DFT results

Crystal  Space group  Case  Functional  Remark  Result  experiment
CsCl-type AuMg  -  -  r2SCAN  -  atomic volume 17.6 Å3/atom  volume = 17.48 Å³/atom (diffraction)
Ba3ZrTi2O9  P4mm  -  PBE  -  computed energy band gap 1.80 eV  -
CaCdPCl  Pmm2  -  RPBE  -  atomic volume 25.6 Å3/atom  -
NbS2  P-3m1  -  PBE+D3(BJ)  -  DOS within ~0.2 eV of E_F 0.538 states/eV per atom; mean Fermi speed 4.869 10⁵ m/s; Voigt–Reuss–Hill shear modulus 41.85 GPa; aggregate Young's modulus Y (VRH) 99.57 GPa; elastic stiffness c11 176.6 GPa; elastic stiffness c12 33.10 GPa  -
H4ScNF4  I4/mcm  -  r2SCAN+D3(BJ)  doubtful  harmonic mean of the directional hole effective masses 1.635 m0  -
MoVHfC2  R3m  in the TiVMoC2 lattice  PBE  -  ρλ along the c-axis 15.68 10⁻¹⁶ Ω m²  -
BaNiF4  Cmc21  -0.75% uniaxial strain along [100]  PBEsol  -  maximum first-shell Ba–neighbour separation r_max 2.775 angstrom; average lateral strain 0.329 %  -
CaCdCo5Zn5  P3m1  -  PBEsol  -  atomic volume 14.3 Å3/atom  -
Al2Ga2SiO8  C2/m  -  PBEsol  -  harmonic mean of the directional hole effective masses 3.284 m0  -
YLuO3  R3c  +1.5% uniaxial strain along [11-20]  PBEsol  -  lattice parameter a 5.680 angstrom; c lattice constant 14.76 angstrom; density 7.460 g/cc; nearest-neighbor distance averaged over all atoms 2.187 angstrom; shortest Lu–neighbor distance in the first coordination shell 2.173 angstrom; maximum first-shell Lu–neighbour separation r_max 2.296 angstrom  -
ordered W0.5Mo0.5Pt  Pm  -  PET-MAD-S 1.6 (machine-learned potential)  -  Voigt–Reuss–Hill shear modulus 115.6 GPa; aggregate Young's modulus Y (VRH) 304.0 GPa; Voigt-Reuss-Hill Poisson ratio ν_VRH 0.315; aggregate compressional wave velocity V_P 4.847 km s⁻¹; transverse acoustic velocity v_T in polycrystalline form 2.521 km s⁻¹; θ_D from the mean sound velocity 338.4 K  -
Al2PAs  R3m  -1.2% biaxial strain in the (11-20) plane  PBEsol  -  computed smallest direct gap 2.064 eV  -
monoclinic WO3  P21/c  +0.8% biaxial strain in the (001) plane  PBE  -  atomic volume 13.9 Å3/atom  unstrained WO3 (P21/c): volume = 13.24 Å³/atom (diffraction)
FeSb3  Im-3  in the RhSb3 lattice  SevenNet-0 (machine-learned potential)  -  aggregate compressional wave velocity V_P 3.558 km s⁻¹; transverse acoustic velocity v_T in polycrystalline form 1.753 km s⁻¹; θ_D from the mean sound velocity 198.4 K  FeSb3 (skutterudite, Im-3): Debye temperature = 245 K (film, from elastic constants, nuclear inelastic scattering)
RuO2  Pa-3  -  GFN1-xTB (tight binding)  -  energy difference ΔE vs. the rutile-type polymorph 89.14 meV atom⁻¹  -
NiGe  F-43m  -  SevenNet-l3i5 (machine-learned potential)  -  total energy with respect to the Pnma structure 564.7 meV atom⁻¹  -